Calculated properties

AM05 gives RuAl (P42/mmc) an atomic volume of 13.9 A^3/atom. Measurements on RuAl (Pm-3m) find a volume of 13.39 Å³/atom (diffraction).
r2SCAN gives SeSr3Te2 (P-3m1, no. 164) (using the Ba3SeTe2 cell parameters) a mean nearest-neighbor separation of 3.441 Å and a ⟨d⟩ from the Sr site to its 6 NNs of 3.461 Å.